Calculated properties

We ran HSE on bismuth niobate (BiNbO4) in P-1, No. 2 (+1% biaxial strain parallel to (010), zero out-of-plane strain) and found that its theoretical VBM–CBM gap is 3.92 eV. Measurements on unstrained BiNbO4 (P-1) find a band gap of 3.36 eV (powder, diffuse reflectance).
We ran RPA@r²SCAN on SiTe in P63mc and found that its total energy with respect to the Cmc21 structure is 540.4 meV per atom.
When hexagonal strontium nickelate in P63/mmc, No. 194 (under an applied pressure of 3 GPa) is calculated with GGA-PBEsol, the harmonic mean of the directional hole effective masses is 3.188 m_e and the optical transition energy (median) is 2.991 eV.
When Be2Si2P3Bi in C2 is calculated with HSE, the theoretical minimum direct energy gap is 1.280 eV and the harmonic mean of the directional hole effective masses is 0.343 m_e.
When triple perovskite barium nickel niobate (under uniaxial strain of -2.25% in the [11-20] direction) is calculated with LC-ωPBE, the theoretical VBM–CBM gap is 9.42 eV.
When Au2SbSn in P-6m2, No. 187 is calculated with vdW-DF2, the E_form is 0.03 eV per atom.
We ran r²SCAN on Ba4I2PtSe in P2/m, No. 10 and found that its theoretical density is 5.513 g/cc, its mean nearest-neighbor separation is 3.252 Å, its lattice parameter a is 8.264 Å, its b is 4.659 Å, its c is 8.769 Å and its cell angle beta (conventional cell) is 106.0 °.
When Pb3S4Sn in Cmmm, No. 65 (under an applied pressure of 1.5 GPa) is calculated with r²SCAN, the longest S–X distance (X = first-shell neighbor) is 2.979 Å and the (V − V_0)/V_0 is -2.440 %.
When SrCd4Mg in P4/mmm is calculated with MACE-MPA-0 (machine-learned potential), the elastic tensor component C44 is 17.61 GPa and the ν_VRH is 0.345.
We ran PET-MAD-S 1.6 (machine-learned potential) on Hg2Pb2SeTe3 in R-3m, No. 166 and found that its lowest Γ-point phonon frequency excluding acoustic modes (imaginary reported as negative) is -48.34 cm⁻¹.
When AuFe in R-3m, No. 166 (FM spin arrangement) is calculated with WC, the theoretical VBM–CBM gap is 0.00 eV.
We ran GGA-PBEsol on Co7CuTa3W in P3m1, No. 156 and found that its theoretical density is 13.68 g/cc, its mean nearest-neighbor separation is 2.458 Å, its lattice parameter a is 4.714 Å, its c is 7.585 Å and its avg. NN distance at the W site (16 neighbors) is 2.782 Å.
When YAlTa2O8 in I-4 is calculated with HSE, the theoretical minimum direct energy gap is 4.989 eV.
When AlH5Na2 in P4/mmm, No. 123 is calculated with HSE (remark: doubtful: it includes the strain energy of another functional's geometry), the E_form is -0.17 eV per atom.
We ran HSE on Ag2HgSeSiTe3 in Cm, No. 8 and found that its cell volume per atom is 30.3 Å^3/atom.
When Hf5Te4 in I4/m, No. 87 (shear strain of +1.5% between the [001] and [100] directions) is calculated with GGA-PBEsol, the electronic density of states near the Fermi level (within about 0.2 eV) is 0.528 states/eV per atom, the energy relative to the unstrained structure is 0.980 meV per atom and the σ_shear is 0.896 GPa.